Calculated properties

brookite TiO2 [Pbca], -4.5% biaxial strain in the (001) plane | rigid-ion Morse (force field) | volume: 10.2 Å³ per atom [expt.: unstrained TiO2 (Pbca): volume 10.72 Å³/atom (diffraction)]
Cd$_3$PBi [Cmme] | PET-OMAD-S (machine-learned potential) | volume: 25.8 Å³ per atom
K$_4$PBr [R$\bar{3}$m] | PET-OMAD-S (machine-learned potential) | volume: 39.5 Å³ per atom
NiCoAl2 [P4/mmm] | DFT-PBE | volume: 11.9 Å³ per atom
SiGe [R3m] | PET-MAD-S 1.6 (machine-learned potential) | volume: 21.4 Å³ per atom
LaPbAlNbO$_6$ [F$\bar{4}$3m] | PET-MAD-S 1.6 (machine-learned potential) | volume: 12.0 Å³ per atom
Hg$_5$S$_4$Se [R3m] | PET-MAD-S 1.6 (machine-learned potential) | volume: 26.9 Å³ per atom
Co$_4$GeSi$_3$ [R3] | PET-OMat-S (machine-learned potential) | volume: 11.3 Å³ per atom
clinopyroxene NaTiSi$_2$O$_6$, under uniaxial strain of -0.75% in the [100] direction | MACE-MPA-0 (machine-learned potential) | volume: 11.3 Å³ per atom [expt.: unstrained NaTiSi2O6 (C2/c): volume 10.93 Å³/atom (220 K, diffraction)]
yttrium scandium oxide YScO$_3$ [P3m1] | MACE-MPA-0+D3(BJ) (machine-learned potential) | volume: 12.4 Å³ per atom
cadmium nickel oxide CdNi$_3$O$_4$ [Pm$\bar{3}$m] | DFT-PBEsol | volume: 10.2 Å³ per atom
magnesium zinc oxide MgZnO$_2$ [P3m1], (0001) biaxial strain, ε = -0.8% | MACE-MPA-0 (machine-learned potential) | volume: 12.2 Å³ per atom
Sn2HfS6 [P-3m1], -3% biaxial strain in the (0001) plane | PBE+D3(BJ) | volume: 21.3 Å³ per atom
NbTiN2 [P4/mmm] | DFT-r2SCAN | volume: 10.3 Å³ per atom
LiLaSb$_2$O$_7$ [I$\bar{4}$m2] | DFT (LDA) | volume: 13.2 Å³ per atom
yttrium niobium oxide YNbO$_4$ [P4/nbm] | DFT-PBEsol | volume: 11.9 Å³ per atom [expt.: YNbO4 (C2/c): volume 12.36 Å³/atom (diffraction)]
BiSb3Te6 [R3m], +1.5% biaxial strain in the (010) plane | PBE+D3(BJ) | volume: 32.6 Å³ per atom
silver copper mercury iodide AgCuHgI$_4$ [P222], (001) biaxial strain, ε = +2% | GFN1-xTB (tight binding) | volume: 36.9 Å³ per atom
SnSiO$_4$ [I$\bar{4}$] | DFT-PBE | volume: 18.3 Å³ per atom
scotlandite (PbSO$_3$), (010) biaxial strain, ε = +1.5% | DFT-PBEsol | volume: 14.7 Å³ per atom [expt.: unstrained PbSO3 (P21/m): volume 14.77 Å³/atom (diffraction)]
ZrGeO$_4$ [P2$_1$/m], P = 6 GPa | DFT-PBEsol | volume: 10.7 Å³ per atom [expt.: ZrGeO4 (I41/a) at ambient pressure: volume 10.41 Å³/atom (diffraction)]
barium tungsten oxide BaWO$_3$ [Pm$\bar{3}$m] | DFT-r2SCAN | volume: 13.3 Å³ per atom
Mg5In [P-62m], +1.5% uniaxial strain along [0001] | DFT (LDA) | volume: 22.4 Å³ per atom
MnFeC$_2$O$_6$ [R$\bar{3}$], (0001) biaxial strain, ε = +1.5% | DFT-PBE | volume: 10.4 Å³ per atom
zirconium chloride ZrCl$_4$ [P2/c] | PBE+D3(BJ) | volume: 27.6 Å³ per atom [expt.: volume 27.82 Å³/atom (diffraction)]
Sn$_2$PI [Pmc2$_1$], (100) biaxial strain, ε = -1.5% | rev-vdW-DF2 | volume: 30.6 Å³ per atom
gallium aluminum nitride GaAlN$_2$ [P3m1], P3m1 configuration, 25% heteroatomic pairs | SevenNet-0 (machine-learned potential) | volume: 11.2 Å³ per atom
lanthanum antimonide La$_2$Sb [I4/mmm] | DFT-r2SCAN | volume: 33.0 Å³ per atom [expt.: volume 32.32 Å³/atom (diffraction)]
WMoS$_2$Se$_2$ [P$\bar{6}$m2], (0001) biaxial strain, ε = +0.5% | PBE+D3(BJ) | volume: 18.7 Å³ per atom
intermetallic HfAu$_2$ [I4/mmm] | DFT-PBEsol | volume: 17.9 Å³ per atom
osarsite (OsAsS) [P21/c] | SevenNet-l3i5 (machine-learned potential) | volume: 16.7 Å³ per atom
lead tin selenide PbSnSe$_2$ [R$\bar{3}$m] | MACE-MPA-0 (machine-learned potential) | volume: 29.0 Å³ per atom